Simulation summary

TASK run on C26H8F4N4S2 (P21/c) finished: computed smallest direct gap = 0.385 eV
PBEsol run on hexagonal lithium antimonide (P63/mmc), +1.2% isotropic strain within the (0001) plane finished: computed smallest direct gap = 1.829 eV [measured: Li3Sb (Fm-3m): smallest direct gap = 3.1 eV (film, optical)]
evGW0@PBEsol run on Li8SnPbO8 (Amm2), in the Li8SnGeO8 lattice finished: computed smallest direct gap = 4.274 eV
TASK run on copper germanium selenide (Cu2GeSe3) (Cmc21), -1.5% biaxial (010) strain at constant perpendicular cell length finished: computed smallest direct gap = 0.589 eV [measured: unstrained Cu2GeSe3 (Imm2): band gap = 0.78 eV (direct)]
DD-RSH-CAM run on bismuth tungstate (Bi2WO6) (Aea2), -1% isotropic strain within the (100) plane finished: computed smallest direct gap = 4.075 eV
r2SCAN run on Sc2NbVO8 (I-4m2) finished: computed smallest direct gap = 3.399 eV
LDA run on Bi3SbSeTe5 (R3m), at 2 GPa finished: computed smallest direct gap = 0.180 eV
r2SCAN run on GeSi5 (C222) finished: computed smallest direct gap = 0.805 eV
HSE06 run on USbAsO6, isolated sheet finished: computed smallest direct gap = 3.799 eV
rev-vdW-DF2 run on carbon dioxide (CO2) (Pa-3) finished: computed smallest direct gap = 6.625 eV
r2SCAN0 run on CsPdC2N2Br (I4/mmm), at a pressure of 8 GPa finished: computed smallest direct gap = 2.923 eV
HSE06 run on B-Ta2O5 (C2/c), -1% biaxial strain in the (100) plane finished: computed smallest direct gap = 4.873 eV, energy relative to the unstrained cell = 2.558 meV/atom, mean in-plane stress, positive in tension = -3.083 GPa [measured: unstrained Ta2O5 (Amm2): band gap = 4.0 eV (powder, diffuse reflectance)]
HSE06 run on RbCuWO4 (I-4), +3% biaxial strain in the (001) plane, other dimensions held finished: computed smallest direct gap = 3.559 eV, energy relative to the unstrained cell = 4.038 meV/atom, mean in-plane stress, positive in tension = 1.276 GPa
optB88-vdW run on strontium oxide (SrO) (P63/mmc) finished: computed smallest direct gap = 2.602 eV [measured: SrO (NaCl structure, Fm-3m): smallest direct gap = 5.79 eV (2 K, at X)]
HSEsol run on Tl2BaPb2Te4 (C2/m) finished: computed smallest direct gap = 1.140 eV
evGW0@r2SCAN run on Ca3HfTiO7 (I4mm), at a pressure of 16 GPa finished: computed smallest direct gap = 4.783 eV